DFT results

compound & symmetry & case & measured & theory & remark & result \\
\hline
N1 Ti1 & I4/mmm & - & - & LDA (VWN) & - & magnetization M 0.00 Bohr magnetons per atom \\
Hf1 N4 Nb2 Ta1 & P3m1 & P3m1 chemical order, 20% hetero-pairs & - & PET-OMat-S (machine-learned potential) & - & E − E(P-6m2 order, 40% unlike pairs) -5.505 meV per atom \\
ordered WS$_{1.5}$Se$_{0.5}$ & P-6m2 & P-6m2 chemical order, 15% hetero-pairs & - & PBE+D3(BJ) & - & E − E(P-3m1 order, 20% unlike pairs) 1.060 meV per atom \\
L10 NiFe & P4/mmm & - & volume 11.49 Å³/atom (diffraction) & PBE & - & average volume per atom 11.3 A^3/atom \\
SnGe3Si2N8 & Pm & +2.25% shear strain between [001] and [010] & - & HSE06 & - & calculated E$_{g}$ 3.69 eV \\
Co4 Hf5 Ni1 & P4/mmm & - & - & PBEsol & - & magnetization M 0.00 Bohr magnetons per atom \\
In4 S1 Se1 Te2 & P3m1 & uniaxial strain ∥ [11-20]: -0.5% & - & PBE+D3(BJ) & - & energy relative to the unstrained structure 0.172 meV per atom; uniaxial stress (tension positive) -0.241 GPa \\
ordered Si$_{0.5}$Sn$_{0.5}$ & R3m & - & - & revTPSS & doubtful: it includes the strain energy of another functional's geometry & formation energy 0.18 eV atom⁻¹ \\